At the PBE0 level, ilmenite-type zinc metatitanate shows an average volume per atom of 10 Å³/atom.
At the DFT-HSE06 level, SnAgON (space group Pmc2$_1$, no. 26) shows an average volume per atom of 19 Å³/atom.
According to r²SCAN+U+rVV10, MnBiCsCl$_6$ (space group P312, no. 149) has an average volume per atom of 34 Å³/atom.
According to DFT-r2SCAN, CuPmOSe (space group P4/nmm, no. 129) has an average volume per atom of 17 Å³/atom.
At the DFT-HSE06 level, AlKSi$_3$O$_8$ (space group P$\bar{1}$, no. 2) shows an average volume per atom of 14 Å³/atom.
At the DFT-r2SCAN level, Sn$_2$Al$_2$SrLi$_2$ (space group R$\bar{3}$m, no. 166) shows an average volume per atom of 23 Å³/atom.
At the DFT-r2SCAN level, Be2C (space group Fm-3m) shows an average volume per atom of 7 Å³/atom. When it is measured, the volume is 6.77 Å³/atom (diffraction).
At the DFT-r2SCAN level, SnNi$_3$ (space group Pmmn, no. 59) shows an average volume per atom of 13 Å³/atom. When SnNi3 (Fm-3m) is measured, the volume is 13.37 Å³/atom (diffraction).
At the DFT-r2SCAN level, Sc$_5$S$_6$ (space group C2/m, no. 12) shows an average volume per atom of 19 Å³/atom.
According to DFT-r2SCAN, GeSiTe$_3$ (space group P$\bar{1}$, no. 2) has an average volume per atom of 38 Å³/atom.
According to r²SCANh, LaAsTe (space group Pnma, no. 62) has an average volume per atom of 29 Å³/atom. Experimentally, LaAsTe (Pnma) has a volume of 28.05 Å³/atom (153 K, diffraction).
At the r²SCAN+rVV10 level, Zn$_2$Tm$_5$Te$_2$ (space group Cmce, no. 64) shows an average volume per atom of 25 Å³/atom.
According to DFT-PBEsol, OsBaSi (space group P4/nmm, no. 129) has an average volume per atom of 26 Å³/atom.
At the DFT-r2SCAN level, MoCrAl2B2 (space group Amm2) shows an average volume per atom of 11 Å³/atom.
According to r²SCANh, ZnAl2O4 spinel (space group Fd-3m) has an average volume per atom of 9 Å³/atom. When it is measured, the volume is 9.46 Å³/atom (diffraction).
At the DFT-HSE06 level, ordered Mg$_{0.5}$Hg$_{0.5}$Te (space group I$\bar{4}$2d, no. 122) shows an average volume per atom of 35 Å³/atom.